hcp Ag in P63/mmc by optB88-vdW -> DOS near E_F (about ±0.4 eV) 0.277 states/eV per atom
ordered CdGe0.5Si0.5Sb2 in #82 by HSE06 -> calculated smallest direct gap 0.470 eV, hole effective mass (harmonic mean over directions) 0.072 m0
Sr2IrH5 in I4mm, +1.2% uniaxial strain along [001] by GW (G0W0 from HSE06) -> calculated smallest direct gap 1.899 eV
SrPtO3 in #186 by HSE06 -> volume per atom 15 Å^3/atom
kesterite-type Cu2ZnSnS4 by PBEsol (remark: without LO-TO splitting) -> highest-frequency Γ mode without LO–TO splitting 339 1/cm; vs measured: highest zone-centre phonon 352 cm⁻¹ (single crystal, polarised Raman scattering)
A15 V3Ge by PBEsol+DMFT -> largest paramagnetic-state d-shell local moment at long times 0.324 μ_B, highest instantaneous on-site magnetic moment of the d electrons 1.889 μ_B, quasiparticle mass enhancement 1.332
Sr3PbTe4 in #123 by SevenNet-0 (machine-learned potential) -> Hill-averaged shear modulus G_H 15.54 GPa, aggregate Young's modulus Y (VRH) 39.92 GPa, elastic stiffness constant C11 52.30 GPa, elastic stiffness constant C12 30.26 GPa, elastic stiffness constant C13 11.96 GPa, elastic stiffness constant C33 64.67 GPa
Ag2GaTlO4 in #164 by r2SCAN -> ΔE_f -0.9 eV per atom